Computed values

| Formula | Symmetry | System | Method | Remark | E_vac − E_F [eV] | measured |
|---|---|---|---|---|---|---|
| WC-type niobium nitride(112̄0) surface | - | 11.7 Å film | DFT-PBEsol | - | 3.76 | NbN (phase not stated): work function = 3.92 eV |
| Ni₂InSb(100) surface | Pmn2₁ | 7.6 Å film | DFT-PBEsol | - | 4.54 | - |
| NbRh(110) surface | P4/mmm | 10.0 Å film | DFT-PBEsol | - | 4.44 | - |
| Ge2Sb2Te5 | Cm | (010) surface, 9.0 Å film | DFT-PBEsol | - | 4.66 | Ge2Sb2Te5 (metastable rock salt, Fm-3m): work function = 5.1 eV (film, (111) face, laser photoemission) |
| NaTl-type LiCd(111) surface | Fd3̄m | 7.6 Å film | rSCAN | - | 4.21 | - |
| Ba₂PdO₃ | - | slab model of the (100) surface, about 10 Å thick, with Pb for the outermost Ba | DFT-PBE | - | 4.01 | - |
| Mg₂Cu(010) surface | Fddd | 4.5 Å film | DFT-r2SCAN | - | 3.65 | - |
| WCr2P3 | P-6m2 | (11-20) surface, 4.7 Å film | DFT-PBE | doubtful | 4.80 | - |
| iron selenide (FeSe) | P4/nmm | two-dimensional (2D) nanosheet, 2 layers | DFT (LDA) | doubtful | 4.46 | FeSe (P4/nmm): work function = 5.05 eV (on the (001) face, by laser photoemission, on a cleaved crystal) |
| RuGe₂ | - | slab model of the (111) surface, about 14 Å thick, with Si for the outermost Ge | DFT-PBEsol | - | 4.85 | - |
| GeSb2SeTe3 | - | I substituting for Se in a sheet, 1 in 4 | DFT-PBE | doubtful | 4.71 | - |
| NiSe | - | (11-20) film, about 10 Å thick, with S for the outermost Se | DFT-PBEsol | - | 5.22 | - |